First-principles data

gallium phosphide, (110) surface, 9.6 Å film / PBEsol / electron affinity (EA): 4.46 eV [experiment: electron affinity 3.74 eV ((110) face, photoemission ionisation energy less the band gap)]
A15 Nb3Ge (space group Pm-3n), neutral Nb vacancy, 32-atom cell, Nb-rich / PBEsol / defect formation enthalpy ΔHf: 2.00 eV
α-lithium aluminate, neutral O vacancy (VO), 28-atom cell, from the pure elements / PBE+D3 (remark: doubtful: it includes the strain energy of another functional's geometry) / defect formation enthalpy ΔHf: 6.83 eV
tellurium-I, (0001) surface, 6.0 Å film / PBE+D3(BJ) / VBM depth below vacuum: 5.62 eV [experiment: Te (P3121): ionisation energy 4.9 eV (photoemission threshold)]
monoclinic Pt4S8Se5Sn4Te3 (space group Cm) / PBE+D3(BJ) / ρ_calc: 7.196 g/cm³ / mean distance to the closest neighbouring atom: 2.580 Å / lattice parameter a: 13.05 Å / unit cell dimension b: 7.551 Å / cell length c: 10.72 Å / β (conventional cell): 90.05 degrees
rhombohedral C2TiV (space group R-3m), (10-10) surface, 4.3 Å film / r2SCAN / electron work function: 4.31 eV
orthorhombic MoW (space group Cmmm), (100) surface, 6.3 Å film / PBEsol / electron work function: 4.10 eV
RuNiGe2 (space group P4/mmm) / PET-OMat-S (machine-learned potential) (remark: without LO-TO splitting) / highest Γ-point phonon frequency: 247 1/cm
trigonal AgIn2NiPd (space group P3m1), (11-20) surface, 8.7 Å film / PW91 (remark: doubtful: it includes the strain energy of another functional's geometry) / surface formation energy: 0.98 J/m^2
hexagonal MoSn2 (space group P6222) / HSE06@PBE / calculated energy gap: 0.64 eV
millerite (nickel(II) sulfide), (11-20) surface, 18.8 Å film / PBE / density of states N(E) averaged over approximately EF ± 0.2 eV: 0.516 states/eV per atom
Ga4S2SeTe, nanosheet / HSE06@PBE (remark: doubtful) / electron affinity (EA): 3.85 eV
Pb2SnTiO6 (space group I4/m), (100) surface, 8.5 Å film / SevenNet-l3i5 (machine-learned potential) / surface formation energy: 0.76 J/m^2
TaWS4 (space group Cm), sheet, 1 layer / rev-vdW-DF2 / formation energy: -1.08 eV atom⁻¹
monoclinic nickel metaphosphate (space group C2/c), neutral Ni vacancy (VNi) (site 2 of 2), 36-atom cell, from the pure elements / PBEsol / defect formation enthalpy ΔHf: 3.56 eV
rhombohedral In3O6Sc (space group R3) / PBE (remark: doubtful: it includes the strain energy of another functional's geometry) / formation energy: -2.01 eV atom⁻¹
MnVO4 (space group Pmn21), (100) surface, 5.7 Å film / WC (remark: doubtful: it includes the strain energy of another functional's geometry) / surface formation energy: 0.92 J/m^2
orthorhombic CHfN4Nb3Zr (space group Imm2) / PBE / average bond length from Hf to its 6 closest atoms: 2.237 Å
Ge2HSi, nanosheet, with Cl for the outermost H / PBEsol / mean distance to the closest neighbouring atom: 2.259 Å / out-of-plane distance between the outermost atoms: 11.53 Å / first-neighbor distance from a substitutional site to the film's host atoms: 2.057 Å
tetragonal aluminum antimonide (space group I-4m2), neutral Sb vacancy (VSb), under +1.6% of biaxial strain in the (001) plane, 54-atom cell / PBEsol / mean radial displacement of the defect's first coordination shell (positive outward): -0.257 Å / largest displacement magnitude among host-lattice atoms: 0.273 Å
tetragonal BS4V (space group I-4), (100) surface, 10.1 Å film / PBEsol / surface formation energy: 0.27 J/m^2
rhombohedral AlFeLa2O6 (space group R-3), neutral Al vacancy (VAl), 40-atom cell / r²SCAN+rVV10 (remark: not the ground state) / total spin magnetic moment of the cell: 17 μ_B / largest on-site spin moment: 3.938 μ_B
trigonal HgMgS4Zn2 (space group P3m1) / PBEsol / electron effective mass m*: 0.15 mₑ
orthorhombic SiSn (space group Pmma), (100) surface, 10.5 Å film, hydrogen-capped / HSE06 / calculated energy gap: 1.46 eV